Simulation summary

When SrZrO3 (R-3c) is calculated with r2SCAN meta-GGA, the volume is 13.9 Å³ per atom. Measurements on SrZrO3 (Pnma) find a volume of 13.79 Å³/atom (diffraction).
We ran r2SCAN meta-GGA on Mn₂Fe₅O₂N₆ (R3m) and found that its volume is 10.6 Å³ per atom.
We ran r2SCAN meta-GGA on Ta₇Ga₂ (I4/mmm) and found that its volume is 17.6 Å³ per atom.
We ran r2SCAN meta-GGA on arsenopyrite-type RuSbS and found that its volume is 18.5 Å³ per atom.